{"formula": "Hg2SiTe4", "sg": "I-42m", "xc": "GLLB-SC", "mean electron mass [m_e]": 0.11}
{"formula": "K2AsF5", "sg": "I4mm", "xc": "r2SCAN meta-GGA", "volume [Å³/atom]": 16.9}
{"formula": "intermetallic TiMoAl", "sg": "P6_3/mmc", "xc": "DFT (PBEsol)", "density of states within about 0.2 eV of the Fermi level [states/eV per atom]": 0.565, "shear modulus (Hill average) [GPa]": 64.44, "Young's modulus (Hill average) [GPa]": 171.8, "elastic constant C11 [GPa]": 279.6, "elastic constant C12 [GPa]": 159.8, "elastic constant C13 [GPa]": 66.32}
{"formula": "rocksalt GaTe", "sg": "Fm-3m", "measured": "GaTe (layered, C2/m): band gap 1.8 eV (0 K)", "xc": "MS2", "computed band gap [eV]": 0.00}
{"formula": "CaSiO2S", "sg": "P4mm", "xc": "SevenNet-l3i5 (machine-learned potential)", "shear modulus (Hill average) [GPa]": 76.02, "Young's modulus (Hill average) [GPa]": 187.5, "elastic constant C11 [GPa]": 211.1, "elastic constant C12 [GPa]": 97.25, "elastic constant C13 [GPa]": 62.19, "elastic constant C33 [GPa]": 194.0}
{"formula": "yttrium cobalt silicide (YCo2Si2)", "sg": "I4/mmm", "case": "in the unit cell of CaCo2Si2", "xc": "r2SCAN meta-GGA", "mean distance to the nearest neighbour [Å]": 2.417, "mean distance from the Y site to its 16 nearest neighbours [Å]": 3.080}
{"formula": "Lu2TeSeH2", "sg": "P-6m2", "xc": "HSE06 hybrid DFT", "computed smallest direct gap [eV]": 2.175}
{"formula": "barium iridium oxide (Ba2IrO4)", "sg": "I4/mmm", "case": "[100], [001] shear strain component = +2.4%", "xc": "HSE06 hybrid DFT", "remark": "without LO-TO splitting", "top optical phonon [cm-1]": 585}
{"formula": "lanthanum cobalt nickel arsenide (LaCoNiAs2)", "sg": "I-4m2", "case": "under uniaxial strain of -3% in the [001] direction, other dimensions fixed", "xc": "DFT (PBEsol)", "density of states within about 0.2 eV of the Fermi level [states/eV per atom]": 0.837, "spin polarisation near the Fermi level [%]": -39.37, "largest spin moment on one atom [μB]": 0.421, "energy relative to the unstrained cell [meV/atom]": 6.572, "uniaxial stress, positive in tension [GPa]": -4.782}
{"formula": "RuAuZnSn", "sg": "F-43m", "xc": "r2SCAN meta-GGA", "remark": "doubtful: differences from other cells or methods may come from unequal k-meshes, smearings or other settings; without LO-TO splitting", "top optical phonon [cm-1]": 163}
{"formula": "In3GaP3Sb", "sg": "R3m", "case": "-1.5% uniaxial strain along [1-100]", "xc": "PBE0", "volume [Å³/atom]": 26.2}
{"formula": "NbMoCo6", "sg": "P4/mmm", "xc": "MACE-MPA-0 (machine-learned potential)", "shear modulus (Hill average) [GPa]": 100.5, "Young's modulus (Hill average) [GPa]": 259.2, "elastic constant C11 [GPa]": 303.4, "elastic constant C12 [GPa]": 168.7, "elastic constant C13 [GPa]": 155.9, "elastic constant C33 [GPa]": 285.3}
{"formula": "AsF4", "sg": "P1", "xc": "MACE-MPA-0+D3(BJ) (machine-learned potential)", "remark": "without LO-TO splitting", "top optical phonon [cm-1]": 712}
{"formula": "intermetallic Cu2Pt", "sg": "Fd-3m", "xc": "r2SCAN meta-GGA", "density of states within about 0.2 eV of the Fermi level [states/eV per atom]": 0.318, "Drude plasma energy (mean over directions) [eV]": 6.461, "resistivity times mean free path, ρλ (mean over directions) [10⁻¹⁶ Ω m²]": 9.726}
{"formula": "Sr2F2ClBr", "sg": "P4mm", "xc": "HLE16", "mean electron mass [m_e]": 0.77}
{"formula": "tantalum vanadium phosphide (TaV3P2)", "sg": "I4mm", "xc": "PET-OMat-S (machine-learned potential)", "elastic constant C44 [GPa]": 97.34, "Poisson's ratio (Hill average)": 0.338}
{"formula": "yttrium nitride (YN)", "sg": "P6_3/mmc", "case": "[1-100], [11-20] shear strain component = +3%", "xc": "DFT (PBEsol)", "remark": "doubtful", "mean electronic relative permittivity": 7.654, "long-wavelength refractive index (mean over directions)": 2.767}
{"formula": "ordered Ba0.125Sr0.875Sn2", "sg": "Pm", "xc": "DFT (PBEsol)", "density [g/cm³]": 5.907, "mean distance to the nearest neighbour [Å]": 3.104, "lattice constant a [Å]": 9.185, "lattice constant b [Å]": 6.977, "lattice constant c [Å]": 11.63, "β of the conventional cell [°]": 90.90}
{"formula": "Sc2Br4ICl", "sg": "Cm", "xc": "vdW-DF3-opt1", "remark": "without LO-TO splitting", "top optical phonon [cm-1]": 306}
{"formula": "lanthanum platinum silicide (LaPtSi2)", "sg": "R-3m", "xc": "PET-OMAD-S (machine-learned potential)", "remark": "without LO-TO splitting", "top optical phonon [cm-1]": 321}
{"formula": "antiperovskite Mg3NAs", "sg": "Pm-3m", "case": "at 10 GPa", "xc": "DFT (PBEsol)", "volume [Å³/atom]": 13.6}
{"formula": "Ba3La", "sg": "Pmm2", "xc": "HSE06 hybrid DFT", "energy of formation [eV/atom]": 0.18}
{"formula": "MgZn2Hg2Te5", "sg": "Imm2", "xc": "MACE-MPA-0 (machine-learned potential)", "volume [Å³/atom]": 33.6}
{"formula": "potassium lithium magnesium oxide (KLiMg3O4)", "sg": "Cm", "xc": "r2SCAN meta-GGA", "energy of formation [eV/atom]": -2.46}
{"formula": "TaNi6Cd", "sg": "P4/mmm", "xc": "MACE-MPA-0 (machine-learned potential)", "energy of formation [eV/atom]": -0.18}
{"formula": "intermetallic Rh2PdSn", "sg": "I4/mmm", "xc": "PET-MAD-S 1.6 (machine-learned potential)", "volume [Å³/atom]": 15.4}
{"formula": "intermetallic Au3Zn2", "sg": "C2/m", "xc": "r2SCAN meta-GGA", "computed band gap [eV]": 0.00}
{"formula": "lead aluminum tantalum oxide (Pb2AlTaO6)", "sg": "P4/mmm", "xc": "HSE06 hybrid DFT", "computed smallest direct gap [eV]": 2.553}
{"formula": "NaCl-type ScSe", "case": "(001) plane strained biaxially by +2%", "measured": "unstrained ScSe (Fm-3m): volume 20.09 Å³/atom (diffraction)", "xc": "MACE-MPA-0 (machine-learned potential)", "volume [Å³/atom]": 21.1}
{"formula": "silver thallium telluride (AgTlTe)", "sg": "Cmcm", "xc": "rMS-RPBEl", "remark": "doubtful: it includes the strain energy of another functional's geometry", "energy relative to the Pnma structure [meV/atom]": 4.25}
{"formula": "intermetallic HfPdAl2", "sg": "P4/mmm", "case": "in the unit cell of HfPdGa2", "xc": "HSE06 hybrid DFT", "lowest optical phonon at the zone centre (negative if imaginary) [cm⁻¹]": 109.5}
{"formula": "tin platinum sulfide (SnPtS4)", "sg": "P3m1", "case": "2/2 superlattice", "xc": "r2SCAN+rVV10", "remark": "doubtful: it includes the strain energy of another functional's geometry", "energy of formation [eV/atom]": -0.54}